CeLi2Zn3 (P6/mmm) by MACE-MPA-0 (machine-learned potential) -> volume 18.0 Å³ per atom
Ag2BrI (P4/mmm), lattice fixed to that of Na2BrI by PET-OMat-S (machine-learned potential) -> elastic constant C11 21.76 GPa, elastic constant C12 2.28 GPa, elastic constant C13 15.26 GPa, elastic constant C33 8.54 GPa, elastic constant C44 8.99 GPa
VNb2Si2C5 (P3m1) by r²SCAN -> density 4.850 g/cm³, mean distance to the nearest neighbour 1.955 Å, lattice constant a 3.211 Å, lattice constant c 13.53 Å, mean distance from the V site to its 4 nearest neighbours 1.949 Å
V7Cr6 (R-3m) by PBEsol -> density of states within about 0.4 eV of the Fermi level 1.017 states/eV per atom
SiSe2 (silicon diselenide) (Ibam), +0.75% strain applied along the [100] axis by rev-vdW-DF2 (remark: doubtful: it relaxed to a cell whose proportions differ from the given one's by over 8%) -> volume 27.7 Å³ per atom; vs observed: unstrained SiSe2 (Ibam): volume = 28.25 Å³/atom (diffraction)
Ni3Au4 (I4/mmm), alternating spin-up and spin-down (100) planes by r²SCAN (remark: doubtful: it includes the strain energy of another functional's geometry) -> energy relative to the ferromagnetic start 37.98 meV per Ni atom
Cr2TiNbN4 (P2/m), FM configuration by WC -> magnetic moment 0.45 μB per atom
Ti3Ag3Au (Cmmm), biaxially strained by -0.8% in the (010) plane by PBEsol -> volume 16.3 Å³ per atom